Calculated properties

formula	symmetry	system	observed	theory	remark	result
bixbyite Lu2O3	-	-	a = 10.39 Å (D5_3 (bixbyite type), diffraction)	vdW-DF2	-	lattice constant a 10.618 Å
CsGdHgSe3	Cmcm	based on the r²SCAN-rVV10 crystal structure	band gap = 2.53 eV (orthorhombic, single crystal, (001) face)	HISS	-	theoretical electronic band gap 2.70 eV
CrB-type NbB	Cmcm	-	Debye temperature = 566 K (calorimetric, traces of Nb3B2, low-temperature specific heat)	revPBE+D3	-	P-wave velocity 8.66 km/s; v_T 5.37 km/s; Debye temperature (Θ_D) 792 K
Ru2Ge3	P-4c2	-	-	OFR2	-	E_form -0.32 eV per atom
CeN	Fm-3m	-	formation enthalpy = -78.2 kcal/mol (298 K)	MS2	-	E_form -1.55 eV per atom
TmIn3	Pm-3m	-	a = 4.561 Å (diffraction)	r2SCAN+D3	-	lattice constant a 4.544 Å
TmZn	Pm-3m	-	a = 3.514 Å (diffraction)	PBE	-	lattice constant a 3.520 Å
Mn15Si26	I-42d	-	-	PBE	-	E_form -0.42 eV per atom
rock-salt TmTe	Fm-3m	4f electrons in the valence	-	r2SCAN0	in its own antiferromagnetic order	net spin moment 0.00 μB per atom
danburite (CaSi2B2O8)	-	-	-	r2SCAN+rVV10	-	cohesive energy 6.67 eV per atom
rhombohedral LaAlO3	R-3c	-	bulk modulus = 190 GPa	r2SCAN, Reuss's bound at 300 K	-	B_0 192 GPa
L12 Fe3Pt	Pm-3m	-	-	r²SCAN	-	E_form -0.15 eV per atom
chalcopyrite CdGeAs2	-	-	bulk modulus = 69.7 GPa	r²SCAN	-	B_0 61 GPa
half-Heusler MnNiSb	-	-	saturation moment per atom = 1.317 μB (half-Heusler, MgAgAs-type C1b, single crystal, 2 K, SQUID-VSM magnetometry)	vdW-DF3-opt2	-	net spin moment 1.33 μB per atom
Hg3AsS4Cl	P63mc	-	-	revPBE	it relaxed far from the starting structure	E_form -0.16 eV per atom
rhodochrosite (MnCO3)	-	-	formation enthalpy = -894.1 kJ/mol (298 K)	rev-vdW-DF2	-	E_form -1.52 eV per atom